Computed values

When ordered ZnS₀.₂Te₀.₈ (space group I4/mmm, tetragonal) is calculated with vdW-DF-C09 (remark: doubtful: it relaxed to a cell whose proportions differ from the given one's by over 8%), the volume is 22.2 Å³ per atom.
We ran PBE on NaLiAg₂Te₂ (sodium lithium silver telluride) (space group P-3m1, trigonal) and found that its density is 5.640 g/cm³, its mean distance to the nearest neighbour is 2.940 Å, its lattice constant a is 4.660 Å, its lattice constant c is 7.841 Å and its mean distance from the Ag site to its 3 nearest neighbours is 2.862 Å.
When MnCoPt intermetallic (space group I4mm, tetragonal) (ε_biax = +1% in the (100) plane) is calculated with PBEsol, the volume is 12.6 Å³ per atom.
We ran HSE06@PBE on HfZrS3Se (space group P3m1) and found that its theoretical band gap is 1.24 eV.
We ran PBE on Al₂InN₃ (aluminum indium nitride) (space group Cmc2₁, orthorhombic) (ε_biax = +3% in the (001) plane) and found that its lowest optical phonon at the zone centre (negative if imaginary) is 125.8 cm⁻¹.
We ran PBE+D3(BJ) on W2MoTaS8 (space group P-6m2) and found that its formation energy is -1.01 eV per atom.
We ran PBEsol on an atomically thin sheet of SnBiSbTe₄ (biaxial strain ε∥ = +1%) and found that its electron effective mass is 0.10 electron masses.
We ran SevenNet-l3i5 (machine-learned potential) on La2YLuO6 (space group P3m1) (-1% biaxial strain in the (0001) plane) and found that its volume is 14.8 Å³ per atom.
We ran WC on Ti₃WIrCu₅ intermetallic (space group Amm2, orthorhombic) (at p = 4 GPa) and found that its density of states within about 0.2 eV of the Fermi level is 0.691 states/eV per atom.
We ran LDA on InNaO (indium sodium oxide) (space group P4/mmm, tetragonal) and found that its density of states within about 0.4 eV of the Fermi level is 0.226 states/eV per atom.
We ran PBEsol on Cu₂In₂S₃Se (space group C2, monoclinic) (-0.5% uniaxial strain parallel to [010]) and found that its energy relative to the unstrained cell is 0.069 meV/atom and its uniaxial stress, positive in tension is -0.209 GPa.
We ran HSE06@PBE on GaAl3O6 (space group R3) (+4.5% shear strain between [11-20] and [1-100]) and found that its theoretical smallest direct gap is 6.602 eV. Measurements on GaAl3O6 (alloy, R-3c) find a band gap of 7.88 eV (film, XPS energy-loss onset).
When VBrCl (space group Cm) is calculated with PBE+D3(BJ), the volume is 22.2 Å³ per atom.
We ran PET-MAD-S 1.6 (machine-learned potential) on ZrTa₃Si₂ (zirconium tantalum silicide) (space group Pmc2₁, orthorhombic) and found that its formation energy is -0.65 eV per atom.
We ran PBE on TaWO₅ (tantalum tungsten oxide) (space group Pmma, orthorhombic) (in the unit cell of RuWO₅) and found that its density of states within about 0.4 eV of the Fermi level is 0.262 states/eV per atom.
When Mn₂CuCoGe₂ (manganese copper cobalt germanide) (space group P-6m2, hexagonal) (+0.8% uniaxial strain parallel to [1-100]) is calculated with PBE, the magnetic moment is 1.01 μB per atom.